Calculations on C6H4ClNO2 in P1, triclinic (at a pressure of 2 GPa) with r2SCAN+D3(BJ) yield a longest distance from N to its first shell of neighbours of 1.337 Å and a change in volume of -10.01 %.

Calculations on Sr2TiGeO6 in Fm-3m with HISS (remark: doubtful) yield a hole mass (harmonic mean over directions) of 1.018 m_e.

With PBEsol, we obtain for TiWRu6 in P4/mmm, tetragonal a density of states within about 0.2 eV of the Fermi level of 1.169 states/eV per atom, a shear modulus (Hill average) of 146.0 GPa, a Young's modulus (Hill average) of 377.4 GPa, an elastic constant C11 of 441.4 GPa, an elastic constant C12 of 230.6 GPa and an elastic constant C13 of 238.7 GPa.

Calculations on ordered Zr0.5Ti0.5C in P-3m1, trigonal (with the lattice vectors of ZrTiN2) with r2SCAN yield a resistivity from phonons at 300 K (in the basal plane) of 29.39 μΩ cm, a resistivity from phonons at 300 K (along c) of 20.35 μΩ cm, an electron-phonon coupling constant λ of 0.246 and an electrons' mean free path at 300 K of 13.72 nm.

Calculations on Bi2O2Se in Immm with MACE-MPA-0 (machine-learned potential) yield a volume of 23.0 Å³ per atom. Experimentally, Bi2O2Se (I4/mmm) has a volume of 18.49 Å³/atom (diffraction).

With MS-B86bl, we obtain for rock-salt CdS in Fm-3m, cubic (+1% strain along [111], no Poisson relaxation) an energy relative to the unstrained cell of 0.479 meV/atom and a uniaxial stress, positive in tension of 1.205 GPa.

With r2SCAN, we obtain for GeTe2 in P4_12_12, tetragonal a density of 5.163 g/cm³, a mean distance to the nearest neighbour of 2.591 Å, a lattice constant a of 6.690 Å, a lattice constant c of 9.424 Å and a mean distance from the Te site to its 2 nearest neighbours of 2.612 Å.

With PET-OMat-S (machine-learned potential), we obtain for Cd3GeN in Pm-3m, cubic a formation energy of 0.52 eV per atom.

With LDA, we obtain for TlTaF6 in Fm-3m, cubic an electron effective mass of 2.54 electron masses.

With HSE06, we obtain for ZrTi2Pt3GeSi2 in Cm, monoclinic a density of 9.443 g/cm³, a mean distance to the nearest neighbour of 2.527 Å, a lattice constant a of 13.97 Å, a lattice constant b of 4.208 Å, a lattice constant c of 5.960 Å and a β of the conventional cell of 115.2 °.

With MS1, we obtain for BaPdLiGa in R3m a formation energy of -0.54 eV per atom.

Calculations on Ti2NbV2Fe in C2/m, monoclinic with PET-OMat-S (machine-learned potential) yield a formation energy of -0.06 eV per atom.

With PBEsol, we obtain for CaLaPdZn in Amm2 a Poisson's ratio (Hill average) of 0.355, a longitudinal speed of sound in a polycrystal of 3.544 km/s, a transverse speed of sound in a polycrystal of 1.682 km/s and an elastic Debye temperature of 193.4 K.

With PBEsol, we obtain for YSc5WO12 in P1, triclinic (+2% (001) biaxial strain, out-of-plane dimension fixed) a calculated smallest direct gap of 3.307 eV.

With r2SCAN, we obtain for YScSb in P4/nmm, tetragonal a resistivity times mean free path, ρλ (along c) of 66.05 10⁻¹⁶ Ω m².

Calculations on YCu3P in I4mm with LDA yield a density of states within about 0.2 eV of the Fermi level of 0.381 states/eV per atom.